| compound | symmetry | case | experimental value | method | remark | result |
|---|---|---|---|---|---|---|
| hexagonal VWSe<sub>2</sub>Te<sub>2</sub> | P-6m2 | in the WMoSe<sub>2</sub>Te<sub>2</sub> lattice | - | rev-vdW-DF2 | - | net magnetization 0.2 μB/atom |
| orthorhombic GeO | Cmce | - | - | rev-vdW-DF2 | - | directional harmonic mean hole mass ⟨1/m<sub>h</sub>*⟩⁻¹ 1.167 m₀ |
| rock-salt MgS | Fm-3m | +1.5% biaxial strain in the (001) plane | unstrained MgS (Fm-3m): volume = 17.61 Å³/atom (diffraction) | MACE-MPA-0 (machine-learned potential) | - | volume 18 Å³ per atom |
| monoclinic GeSi<sub>3</sub>O<sub>8</sub> | C2/m | - | - | DFT (PBE) | - | lowest Γ-point phonon frequency excluding acoustic modes (imaginary reported as negative) 205.8 cm-1 |
| trigonal MoHfN<sub>2</sub> | P-3m1 | - | - | DFT (PBE) | - | volume 11 Å³ per atom |
| rhombohedral AgLiH<sub>2</sub> | R-3m | - | - | PW91 | - | directional harmonic mean hole mass ⟨1/m<sub>h</sub>*⟩⁻¹ 0.144 m₀ |
| Hf3TiSe8 | - | sheet, +1% uniaxial strain in its plane, at right angles to a shortest lattice vector, other dimensions held | - | HSE06 hybrid DFT | - | CBM depth below vacuum 5.0 eV |
| MgLaLuO4 | I4mm | - | - | DFT-LDA | - | calculated band-gap energy 2.8 eV |
| trigonal Al<sub>3</sub>As<sub>2</sub>Sb | P3m1 | +1% biaxial (0001) strain at constant perpendicular cell length | - | r2SCAN meta-GGA | - | electron effective mass 0.21 m₀ |
| orthorhombic Ti<sub>3</sub>SrBa<sub>2</sub>O<sub>9</sub> | Cmmm | ε_[010] = -1.2%, uniaxial | - | DFT (PBE) | - | E<sub>strain</sub> 1.575 meV atom⁻¹; applied uniaxial stress (σ > 0 for tension) -3.306 GPa |
| tetragonal Al<sub>2</sub>BiLaO<sub>6</sub> | P4/mmm | - | - | rSCAN | - | calculated band-gap energy 3.4 eV |
| orthorhombic InS | Pnnm | +3.6% biaxial (100) strain at constant perpendicular cell length | unstrained InS (Pnnm): smallest direct gap = 2.45 eV (single crystal, 290 K, electroreflectance) | GLLB-SC | - | calculated minimum direct energy gap 2.311 eV |
| Fe3NiB2 | Fmm2 | +3.6% shear strain between [100] and [010] | - | DFT (PBEsol) | - | net magnetization 1.0 μB/atom |
| cubic GdNaK<sub>2</sub>Cl<sub>6</sub> | Fm-3m | - | - | PBE+U | - | net magnetization 0.7 μB/atom |
| tetragonal Li<sub>3</sub>KH<sub>8</sub>N<sub>4</sub> | I-4 | - | - | PET-OMAD-S (machine-learned potential) | - | bulk modulus K 18 GPa |
| orthorhombic Ti<sub>5</sub>Zr<sub>3</sub>Si<sub>8</sub> | Pmm2 | at a pressure of 2 GPa | - | DFT-LDA | - | calculated band-gap energy 0.0 eV |
| PtGe2 | I4/mmm | - | - | WC | doubtful: it includes the strain energy of another functional's geometry | total-energy difference E − E_Pnnm 385.3 meV atom⁻¹ |
| trigonal TaSi<sub>5</sub>C<sub>6</sub> | P3m1 | - | - | GFN1-xTB (tight binding) | - | lowest Γ-point phonon frequency excluding acoustic modes (imaginary reported as negative) 49.03 cm-1 |
| orthorhombic NiAu<sub>2</sub>F<sub>5</sub> | Cmcm | - | - | PBE+U | - | unit cell dimension a 9.574 Å; b-axis lattice constant 6.391 Å; lattice parameter c 7.598 Å |
| Ag2TaNbS6 | Pmc21 | - | - | DFT (PBE) | - | density 4.875 g/cc; mean nearest-neighbor separation 2.390 Å; unit cell dimension a 3.541 Å; b-axis lattice constant 12.57 Å; lattice parameter c 10.44 Å; average distance from the Ag site to its 4 nearest neighbors 2.536 Å |
| Sn3SiO8 | P3m1 | - | - | MACE-MPA-0 (machine-learned potential) | - | volume 26 Å³ per atom |
| trigonal MoW<sub>3</sub>B<sub>8</sub> | P3m1 | +1.6% [0001] uniaxial strain, lateral dimensions fixed | - | MACE-MPA-0 (machine-learned potential) | - | E<sub>strain</sub> 4.373 meV atom⁻¹; applied uniaxial stress (σ > 0 for tension) 9.232 GPa |
| monoclinic Zn<sub>2</sub>GeSiN<sub>4</sub> | Pc | (001)-plane biaxial strain: +1.5% | - | DFT (PBEsol) | - | electron effective mass 0.25 m₀ |
| cubic Fe | Im-3m | - | volume = 11.64 Å³/atom (10 K, diffraction) | DFT (PBE) | - | volume 12 Å³ per atom |
| orthorhombic ZrPbSc<sub>2</sub>O<sub>6</sub> | Pmn2<sub>1</sub> | - | - | HSE06 hybrid DFT | - | calculated band-gap energy 4.3 eV |
| orthorhombic P<sub>2</sub>TeO<sub>8</sub> | Pnnm | initial space group P21/c | - | HSE06@PBE | - | calculated minimum direct energy gap 1.594 eV |
| tetragonal GaInAg<sub>2</sub>S<sub>4</sub> | I-4 | ε_[001] = -0.8%, uniaxial | - | DFT (PBE) | - | E<sub>strain</sub> 0.151 meV atom⁻¹; applied uniaxial stress (σ > 0 for tension) -0.233 GPa |
| cubic AlSb | F-43m | (111)-plane biaxial strain: +1.5% | unstrained AlSb (zincblende, F-43m): electronic permittivity = 10.24 (from refractive index) | DFT (PBEsol) | doubtful | ⟨ε<sub>∞</sub>⟩ 12.30 |
| In2Ga3Al3N8 | Pm | Pm order with 53% unlike pairs | - | DFT (PBEsol) | - | volume 12 Å³ per atom |
| face-centered cubic Ti | - | - | Ti (P63/mmc): volume = 17.66 Å³/atom (diffraction) | CHGNet 0.3.0 (machine-learned potential) | - | volume 17 Å³ per atom |
| rhombohedral CdHgSSe | R3m | in the PbCdSSe lattice | - | r2SCAN meta-GGA | doubtful: so small a gap may close between the k-points | calculated band-gap energy 0.0 eV |
| Cd3ZnSe4 | P3m1 | +1.5% shear strain between [11-20] and [1-100] | - | DFT (PBE) | - | directional harmonic mean hole mass ⟨1/m<sub>h</sub>*⟩⁻¹ 0.199 m₀; E<sub>strain</sub> 0.308 meV atom⁻¹; τ 0.229 GPa |